formula & space group & case & theory & remark & highest Γ-point phonon frequency [cm^-1] & measured \\
\hline
rhombohedral HfBi$_{2}$CaO$_{6}$ & No. 146 & -2.4% biaxial strain in the (0001) plane & r²SCAN & without LO-TO splitting & 675 & - \\
Ga2BN2Sb & Cm & - & PET-OMat-S (machine-learned potential) & without LO-TO splitting & 1340 & - \\
triclinic WSCl$_{4}$ & No. 2 & at 2 GPa & rVV10 & without LO-TO splitting & 543 & - \\
Lu3HfPd4 & Cm & +1.6% uniaxial strain along [001] & HSE & without LO-TO splitting & 155 & - \\
tetragonal InPdMg$_{2}$ & No. 123 & - & PET-OMat-S (machine-learned potential) & without LO-TO splitting & 281 & - \\
hexagonal SnInTi$_{6}$ & No. 187 & - & GGA-PBEsol & without LO-TO splitting & 272 & - \\
monoclinic Cd$_{2}$SrBr$_{5}$Cl & No. 8 & - & PET-OMAD-S (machine-learned potential) & without LO-TO splitting & 192 & - \\
trigonal HfSnGe$_{2}$ & No. 156 & - & r²SCAN & without LO-TO splitting & 235 & - \\
trigonal Zn$_{5}$CdSe$_{6}$ & No. 156 & on the lattice of MgZn5Se6 & r²SCAN & without LO-TO splitting & 247 & - \\
tetragonal NiCoYB$_{2}$ & No. 119 & - & HSE & without LO-TO splitting & 565 & - \\
orthorhombic VAl$_{3}$Fe$_{6}$Si$_{2}$ & No. 65 & +1.6% uniaxial strain along [001] & PET-OMat-S (machine-learned potential) & without LO-TO splitting & 379 & - \\
tetragonal HfBa$_{2}$Se$_{4}$ & No. 139 & +0.5% biaxial strain in the (001) plane & GGA-PBEsol & without LO-TO splitting & 235 & - \\
trigonal PbAlTe$_{3}$ & No. 162 & - & r²SCAN+rVV10 & without LO-TO splitting & 249 & - \\
hexagonal Co$_{3}$YB$_{2}$ & No. 191 & at 5 GPa & GGA-PBEsol & without LO-TO splitting & 644 & - \\
Ga3AlP2Bi2 & R3m & - & GGA-PBEsol & without LO-TO splitting & 415 & - \\
tetragonal AlTa$_{4}$Si & No. 97 & - & HSE & without LO-TO splitting & 468 & - \\
tetragonal FeTa$_{5}$ & No. 123 & -1.2% biaxial strain in the (100) plane & HSE & without LO-TO splitting & 234 & - \\
tetragonal AlGa$_{2}$BSb$_{4}$ & No. 111 & - & DFT-LDA & without LO-TO splitting & 487 & - \\
Ga4TeSeS2 & Cm, no. 8 & - & r²SCAN+D3(BJ) & without LO-TO splitting & 343 & - \\
rhombohedral Sn$_{2}$HfS$_{6}$ & No. 148 & - & HSE06+D3(BJ) & without LO-TO splitting & 343 & - \\
HfRhBi & F-43m & - & r²SCAN & without LO-TO splitting & 186 & - \\
chalcopyrite GaAgS$_{2}$ & No. 122 & - & GGA-PBEsol & without LO-TO splitting & 351 & highest zone-centre phonon = 368.3 cm⁻¹ (E(TO) mode) \\
orthorhombic GaHg$_{3}$Ba$_{2}$ & No. 25 & on the lattice of Ba2Ag3Ga & PET-OMat-S (machine-learned potential) & without LO-TO splitting & 162 & - \\
hexagonal Hf$_{2}$SiC & No. 194 & - & r²SCAN & without LO-TO splitting & 579 & - \\
stannite-type SnZnAg$_{2}$S$_{4}$ & - & +1% biaxial strain in the (001) plane & BEEF-vdW & without LO-TO splitting & 309 & - \\
rhombohedral Bi$_{3}$ScSe$_{6}$ & No. 160 & - & PET-OMat-S+D3(BJ) (machine-learned potential) & without LO-TO splitting & 249 & - \\
trigonal Ni$_{2}$CaMgP$_{2}$ & No. 164 & - & GGA-PBEsol & without LO-TO splitting & 346 & - \\
orthorhombic Cd$_{2}$BeO$_{3}$ & No. 44 & -1.6% biaxial strain in the (001) plane & HSE & without LO-TO splitting & 773 & - \\
orthorhombic Ni$_{2}$LaCaSi$_{4}$ & No. 38 & +3% biaxial strain in the (100) plane & GGA-PBEsol & without LO-TO splitting & 383 & - \\
In2Ga2AlP5 & I-4m2 & on the lattice of In2Ga2AlAs5 & r²SCAN & without LO-TO splitting & 393 & - \\
orthorhombic Bi$_{2}$ZnCaBa & No. 36 & - & GGA-PBEsol & without LO-TO splitting & 215 & - \\
TiCoPtGa & I-4m2 & at 8 GPa & BLYP & without LO-TO splitting & 264 & - \\